Computed values

Bi4SOSe2Cl4 (space group Cm) was studied in DD-RSH-CAM, where its calculated band gap equals 2.3 eV.
Within HSEsol+SOC, Ba2Mn2FeCoP4 (space group C222) (at 6 GPa) is found to have a calculated band gap of 0.0 eV.
CsGaSbH (space group P3m1) was studied in DD-RSH-CAM, where its calculated band gap equals 1.2 eV.
Co2PbGe2 (space group P-3m1) was studied in PBEsol+DMFT, where its calculated band gap equals 0.0 eV.
wurtzite gallium(III) arsenide (space group P63mc) was studied in HSE, where its calculated band gap equals 1.3 eV. In the lab, GaAs (zincblende, F-43m) shows a band gap of 1.42 eV (300 K, spectroscopic ellipsometry).
Within PBEsol+D3(BJ), MgGa2Ge (space group P4/mmm) is found to have a calculated band gap of 0.0 eV.
Within rSCAN, Sb4AlNAs4 (space group I-4) is found to have a calculated band gap of 0.0 eV.
CmCo2 (space group Fd-3m) was studied in optB86b-vdW (remark: not the ground state), where its calculated band gap equals 0.0 eV.
germyl chloride (GeH3Cl) (space group Cmc21) (at 6 GPa) was studied in GW (G0W0 from HSE06), where its calculated band gap equals 7.1 eV.
SrRuP (space group P4/nmm) (-2.4% biaxial strain in the (001) plane) was studied in PBEsol+DMFT, where its calculated band gap equals 0.0 eV.
TaIrPtAl (space group R3m) was studied in AM05, where its calculated band gap equals 0.0 eV.
Within HSE, CsHI2 (space group C2/c) is found to have a calculated band gap of 4.9 eV.
Se2Br (space group C2/m) was studied in TM, where its calculated band gap equals 0.7 eV.
Sn7C (space group Pmm2) (uniaxially strained by +1.5% along [001], zero transverse strain) was studied in HSE, where its calculated band gap equals 0.0 eV.
Sn2PtS6 (space group P-3m1) was studied in HISS, where its calculated band gap equals 1.9 eV.
RuGe2 (space group C2/m) (uniaxial strain ε = -0.5% along [100]) was studied in r²SCAN+rVV10, where its calculated band gap equals 0.0 eV.
Within HSE, CsLiCd3O4 (space group Cm) is found to have a calculated band gap of 2.3 eV.
Within HSE, V2SnPtS8 (space group P3m1) is found to have a calculated band gap of 0.0 eV.
Within GGA-PBEsol, CaY3Pt4Mg2 (space group C2) is found to have a calculated band gap of 0.0 eV.
Pt2MgGa (space group P4/mmm) (fixed Pt2AgGa cell) was studied in r²SCAN, where its calculated band gap equals 0.0 eV.
Within HSE06+D3(BJ), HfSeTe (space group P3m1) is found to have a calculated band gap of 0.0 eV.
NbRu (space group P4/nmm) was studied in HSE, where its calculated band gap equals 0.0 eV.
Ca3MgO4 (space group Cmmm) was studied in DD-r²SCANH, where its calculated band gap equals 7.1 eV.
InGa6Sb7 (space group I-4m2) was studied in HISS, where its calculated band gap equals 0.9 eV.
Within WC, TaAu4 (space group C2/m) is found to have a calculated band gap of 0.0 eV.
Within HSE, YRhPtZn (space group F-43m) is found to have a calculated band gap of 0.0 eV.
layered LiRhO2 (space group R-3m) was studied in GLLB-SC, where its calculated band gap equals 2.8 eV.
Within DD-r²SCANH+SOC, MoS3 (space group P4/ncc) is found to have a calculated band gap of 1.9 eV.
Cs2TeI6 (space group Fm-3m) was studied in r²SCAN50, where its calculated band gap equals 3.8 eV. Measurements on it find an optical gap of 1.59 eV (approximate, UV-visible diffuse reflectance).
Within GAM, SnGeO4 (space group I41md) is found to have a calculated band gap of 1.4 eV.
MgCuSi (space group P4/nmm) was studied in OFR2, where its calculated band gap equals 0.0 eV.
Within HSE12s+SOC, rock-salt hafnium monocarbide (space group Fm-3m) is found to have a calculated band gap of 0.0 eV.